{"compound": "YNi3Ga4", "space_group": "P4/mmm", "method": "r2SCAN", "cell volume per atom [Å³ per atom]": 15.6}
{"compound": "ZrAl3-type MgPd3", "method": "r2SCAN", "cell volume per atom [Å³ per atom]": 15.2}
{"compound": "Cu3Al", "space_group": "P4/mmm", "method": "r2SCAN", "cell volume per atom [Å³ per atom]": 12.1}
{"compound": "MgGaSn", "space_group": "I4mm", "method": "r2SCAN", "cell volume per atom [Å³ per atom]": 21.7}
{"compound": "C12H9ClMnN8", "space_group": "P-1", "method": "r2SCAN+rVV10", "cell volume per atom [Å³ per atom]": 11.0}
{"compound": "Bi2CuF12", "space_group": "P-1", "method": "r2SCAN+U+rVV10", "cell volume per atom [Å³ per atom]": 13.3}
{"compound": "Cs2TlMoCl6", "space_group": "Fm-3m", "method": "r2SCAN+U+rVV10", "cell volume per atom [Å³ per atom]": 32.2}
{"compound": "Rb2BaAcF8", "space_group": "I-4m2", "method": "r2SCAN", "cell volume per atom [Å³ per atom]": 20.6}
{"compound": "CrNi15Al4", "space_group": "P4/mmm", "method": "r2SCAN", "cell volume per atom [Å³ per atom]": 10.9}
{"compound": "La2CuTe", "space_group": "Cmcm", "method": "r2SCAN+rVV10", "cell volume per atom [Å³ per atom]": 29.2}
{"compound": "KB5O7(OH)2", "space_group": "P2_1/c", "method": "r2SCAN", "cell volume per atom [Å³ per atom]": 10.9, "measured": "volume = 10.90 Å³/atom (100 K, diffraction)"}
{"compound": "Pd2Au13", "space_group": "P-1", "method": "r2SCAN", "cell volume per atom [Å³ per atom]": 17.1}
{"compound": "CoH10As4O16", "space_group": "P-1", "method": "r2SCAN+U+rVV10", "cell volume per atom [Å³ per atom]": 10.2}
{"compound": "CsPuF5", "space_group": "C2/c", "method": "r2SCAN+U", "cell volume per atom [Å³ per atom]": 26.6}
{"compound": "Rb2Li2ZrTe4", "space_group": "C222", "method": "r2SCAN+rVV10", "cell volume per atom [Å³ per atom]": 35.1}
{"compound": "SrRuO3 (SRO)", "space_group": "Cmmm", "method": "r2SCAN", "cell volume per atom [Å³ per atom]": 12.0, "measured": "SrRuO3 (Pnma): volume = 12.08 Å³/atom (diffraction)"}
{"compound": "Ca2Pd4InSb3", "space_group": "P-4m2", "method": "r2SCAN", "cell volume per atom [Å³ per atom]": 22.2}
{"compound": "Cs2KZrCl6", "space_group": "Fm-3m", "method": "r2SCAN+rVV10", "cell volume per atom [Å³ per atom]": 32.5}
{"compound": "Ag2AuNpO6", "space_group": "C2/m", "method": "r2SCAN", "cell volume per atom [Å³ per atom]": 14.0}
{"compound": "Hf2CoPt9", "space_group": "P4/mmm", "method": "r2SCAN", "cell volume per atom [Å³ per atom]": 15.6}
{"compound": "C18H10F2N2O4", "space_group": "P-1", "method": "r2SCAN+rVV10", "cell volume per atom [Å³ per atom]": 10.0, "measured": "volume = 10.92 Å³/atom (293 K, diffraction)"}
{"compound": "SrPt2Ga", "space_group": "R-3m", "method": "r2SCAN", "cell volume per atom [Å³ per atom]": 19.2}
{"compound": "CsYPtTe3", "space_group": "P2_1/m", "method": "r2SCAN+rVV10", "cell volume per atom [Å³ per atom]": 34.5}
{"compound": "La8Co4Ag", "space_group": "C2/m", "method": "r2SCAN", "cell volume per atom [Å³ per atom]": 29.4}
{"compound": "K2LiPu3O12", "space_group": "R-3m", "method": "r2SCAN", "cell volume per atom [Å³ per atom]": 16.5}
{"compound": "Hf3Cu4Ga2", "space_group": "P-62m", "method": "r2SCAN", "cell volume per atom [Å³ per atom]": 15.5}
{"compound": "C13H10BrN3", "space_group": "P2_1", "method": "r2SCAN+rVV10", "cell volume per atom [Å³ per atom]": 10.0}
{"compound": "Pd2CuAu", "space_group": "P4/mmm", "method": "r2SCAN", "cell volume per atom [Å³ per atom]": 14.8}
{"compound": "K4Nb2S11", "space_group": "Pca2_1", "method": "r2SCAN+rVV10", "cell volume per atom [Å³ per atom]": 25.5, "measured": "volume = 25.87 Å³/atom (293 K, diffraction)"}
{"compound": "La10Tc2Br15", "space_group": "P-1", "method": "r2SCAN+rVV10", "cell volume per atom [Å³ per atom]": 35.2}
{"compound": "Sc7Ru2Te2", "space_group": "Imm2", "method": "r2SCAN", "cell volume per atom [Å³ per atom]": 22.0}
{"compound": "Ba6Mg5Ag", "space_group": "Cmmm", "method": "r2SCAN", "cell volume per atom [Å³ per atom]": 40.5}